Calculated properties

BaMnGe (P4/nmm) by r2SCAN => volume 26.9 Å³/atom; vs experiment: volume 26.73 Å³/atom (diffraction)
BaCo2Ga4 intermetallic (P4/mmm), no spin by r2SCAN => volume 19.1 Å³/atom
rubidium manganese chloride Rb3Mn2Cl7 (I4/mmm) by r²SCAN+U => volume 28.2 Å³/atom; vs experiment: volume 27.78 Å³/atom (diffraction)
α-SbBr3 by r²SCAN+rVV10 => volume 33.5 Å³/atom; vs experiment: volume 34.39 Å³/atom (diffraction)
CaCO3 (P321) by HSE06 => volume 12.5 Å³/atom; vs experiment: CaCO3 (R-3c): volume 12.25 Å³/atom (297 K, diffraction)
lead fluoride PbF2 (P-62m) by PBE => volume 16.2 Å³/atom; vs experiment: PbF2 (Fm-3m): volume 17.46 Å³/atom (diffraction)
As4S4·2H2O (C2) by r²SCAN+D4 => volume 19.8 Å³/atom
angelellite (Fe4O3(AsO4)2) by r²SCAN+U => volume 11.3 Å³/atom; vs experiment: volume 11.08 Å³/atom (diffraction)